rev-vdW-DF2 gives I6 Na1 Ta1 in C2/m, monoclinic a formation energy of -0.93 eV per atom.
SevenNet-0 (machine-learned potential) predicts that B<sub>5</sub>P<sub>2</sub>BiSb<sub>2</sub> in R3m has a formation energy of 0.26 eV per atom.
PBEsol predicts that BaBiS<sub>3</sub> in P-1 has a formation energy of -0.97 eV per atom.
r²SCAN+rVV10 predicts that Y<sub>3</sub>Pt<sub>4</sub>As<sub>4</sub> in Immm has a formation energy of -1.10 eV per atom.
r2SCAN predicts that TiRh<sub>2</sub>Al in P4/mmm has a formation energy of -1.00 eV per atom.
SCAN+rVV10 gives TiSnTaTe<sub>6</sub> in P3m1 (remark: doubtful: it includes the strain energy of another functional's geometry) a formation energy of -0.32 eV per atom.
PET-OMat-S (machine-learned potential) predicts that MnFe2Pt2Pd in P4/mmm has a formation energy of -0.21 eV per atom.
PET-OMAD-S (machine-learned potential) gives GaAl5P5As in P3m1 a formation energy of -0.52 eV per atom.
PBEsol gives Co2PtNi2Al5 in P4mm a formation energy of -0.70 eV per atom.
r2SCAN gives RbCrSe<sub>2</sub>O<sub>8</sub> in P-3 a formation energy of -1.33 eV per atom.
r2SCAN predicts that HfSnS2Te2 in Imma has a formation energy of -0.75 eV per atom.
rSCAN gives δ′-dititanium nitride in I4<sub>1</sub>/amd (remark: doubtful: it includes the strain energy of another functional's geometry) a formation energy of -1.49 eV per atom. Measurements on Ti2N (P42/mnm) find a formation enthalpy of -397.4 kJ/mol, or -1.373 eV/atom (handbook value quoted as experimental).
HSE06 gives Y5Zn3 in P63/mcm (remark: doubtful: it includes the strain energy of another functional's geometry) a formation energy of -0.18 eV per atom.
PET-MAD-S 1.6 (machine-learned potential) predicts that HfTiIn<sub>4</sub>Al<sub>6</sub> in I-42m has a formation energy of -0.14 eV per atom.
WC predicts that Fe4PdAl5 in P4/mmm (remark: doubtful: it includes the strain energy of another functional's geometry) has a formation energy of -0.47 eV per atom.
vdW-DF-C09 predicts that Ba3IrO6 in Fm-3m (remark: doubtful: it includes the strain energy of another functional's geometry) has a formation energy of -2.29 eV per atom.
LDA predicts that C<sub>12</sub>Cl<sub>8</sub>N<sub>4</sub>O<sub>2</sub> in C2/m (remark: doubtful: it includes the strain energy of another functional's geometry) has a formation energy of -0.07 eV per atom.
PET-MAD-S 1.6 (machine-learned potential) gives Cs<sub>3</sub>RbCl<sub>4</sub> in Im-3m a formation energy of -2.25 eV per atom.
vdW-DF-cx gives K<sub>2</sub>InH<sub>5</sub> in P4/mmm a formation energy of -0.15 eV per atom.
PET-OMat-S+D3(BJ) (machine-learned potential) predicts that CaSnS<sub>2</sub> in Imma has a formation energy of -1.42 eV per atom.
PET-OMat-S (machine-learned potential) gives CuMn3Ag2 in Pm (remark: doubtful) a formation energy of 0.30 eV per atom.
HSE06 gives WCu<sub>3</sub>Al<sub>2</sub> in P6<sub>3</sub>/mmc a formation energy of 0.05 eV per atom.
TPSS gives W<sub>3</sub>Pt in Pm-3n a formation energy of 0.01 eV per atom.
SCAN+rVV10 gives SrIr<sub>3</sub>Ga<sub>2</sub> in P6/mmm (remark: doubtful: it includes the strain energy of another functional's geometry) a formation energy of -0.51 eV per atom.
LDA predicts that C<sub>4</sub>H<sub>6</sub>S<sub>4</sub> in P2<sub>1</sub>/c (remark: doubtful: it includes the strain energy of another functional's geometry) has a formation energy of -0.08 eV per atom.
MACE-MPA-0 (machine-learned potential) predicts that O6 P1 Pt1 Tl1 in P312, trigonal has a formation energy of -1.22 eV per atom.
HSE06 gives Y<sub>3</sub>Cd<sub>2</sub>Al<sub>7</sub> in R-3m (remark: doubtful: it includes the strain energy of another functional's geometry) a formation energy of -0.41 eV per atom.
SevenNet-0 (machine-learned potential) predicts that Lu<sub>4</sub>SnSiS<sub>2</sub> in I-4m2 has a formation energy of -1.28 eV per atom.
r²SCAN+SOC predicts that Cu<sub>4</sub>Ba<sub>2</sub>SrCaBi<sub>4</sub> in C2/m (remark: doubtful: it includes the strain energy of another functional's geometry) has a formation energy of -0.61 eV per atom.
r2SCAN gives K2Pb2AsP in R3m a formation energy of -0.43 eV per atom.
r2SCAN gives In<sub>3</sub>Ga<sub>4</sub>NAs<sub>6</sub> in R3m a formation energy of -0.22 eV per atom.
r²SCAN+D3(BJ) predicts that Nb<sub>8</sub>Rh in I4/mmm has a formation energy of -0.16 eV per atom.